Simulation summary

Compound, Symmetry, Case, Functional, Remark, Result, experiment
MnRu₂Zn, No. 225, -, MACE-MPA-0 (machine-learned potential), not the ground state, formation enthalpy 0.01 eV per atom, -
AgCNS, No. 15, -1.5% [100] uniaxial strain, evGW0@r²SCAN, -, theoretical energy gap 3.95 eV, "AgCNS (C2/c): band gap 3.4 eV (powder, nanostructure, diffuse reflectance)"
Sr₄GeTeSe₄, No. 87, -, PET-OMat-S (machine-learned potential), -, incompressibility 41 GPa, -
YTi₂N₃, No. 139, lattice fixed to that of YZr₂N₃, OFR2, -, DOS within ~0.2 eV of E_F 0.459 states/eV per atom, -
Ba₄PdCuZn₂, No. 187, -, rVV10+SOC, -, DOS within ~0.2 eV of E_F 0.905 states/eV per atom, -
FeNiAl₂, No. 123, -, HSE12, -, theoretical energy gap 0.00 eV, -
ordered CaZnGe₀.₅Sn₀.₅, No. 187, -, HSE06, -, formation enthalpy -0.52 eV per atom, -
tin(II) selenide, No. 11, -, SOGGA, -, direction-averaged hole mass m_h (harmonic mean) 0.162 m_0, SnSe (Pnma): hole mass 0.35 m_e (photoemission)
SrRhO3, Imma, -, r2SCAN, -, cell volume per atom 12.2 Å^3/atom, -
Ti₄VC₂N₃, No. 160, -, PBEsol, -, cell volume per atom 9.4 Å^3/atom, -
magnesium hexafluorozirconate, No. 123, "P4/mmm chemical order, 67% hetero-pairs", MACE-MPA-0 (machine-learned potential), -, cell volume per atom 17.0 Å^3/atom, -
RuNiAl₂, No. 123, -, PET-OMat-S (machine-learned potential), -, cell volume per atom 12.8 Å^3/atom, -
Al₃Cu₄, No. 139, -, r2SCAN, -, formation enthalpy -0.18 eV per atom, -
NiCuSn, No. 74, P = 4.5 GPa, HSE06, -, theoretical energy gap 0.00 eV, -
ordered InP₀.₂As₀.₆Sb₀.₂, No. 44, -, MS-PBEl, -, cell volume per atom 29.7 Å^3/atom, -
WRhCoCu, No. 216, -, r2SCAN, -, net magnetic moment μ 0.29 μB/atom, -
ZrV₃Co₄Ge₄, No. 6, -, N12, -, cell volume per atom 13.1 Å^3/atom, -
MnRuBr₆, No. 12, -2.4% (010) biaxial strain, LDA, -, theoretical energy gap 0.00 eV, -
VCrO2, R-3m, -, r²SCAN+SOC, not the ground state, DOS within ~0.2 eV of E_F 0.675 states/eV per atom; largest on-site spin moment 3.046 Bohr magnetons; maximum absolute site-resolved orbital moment m_orb 0.026 Bohr magnetons, -
hexaiodobenzene (C₆I₆), -, -1.5% (001) biaxial strain, r²SCAN+D3(BJ)-ATM, -, cell volume per atom 25.1 Å^3/atom, "unstrained C6I6 (P21/c): volume 25.07 Å³/atom (100 K, diffraction)"
CsNaBi3, Fmmm, -, LDA, doubtful: it includes the strain energy of another functional's geometry, formation enthalpy -0.21 eV per atom, -
CsLiTeBr₄Cl₂, No. 5, P = 8 GPa, GW (G0W0 from r²SCAN), -, theoretical energy gap 3.38 eV, -
RhSnTe, No. 14, -, PBEsol, -, cell volume per atom 22.0 Å^3/atom, -
Sr3V2O8, C2, -1.6% biaxial strain in the (001) plane, PET-OMAD-S+D3(BJ) (machine-learned potential), -, strain energy 3.206 meV atom⁻¹; mean biaxial stress (tension positive) -2.450 GPa, -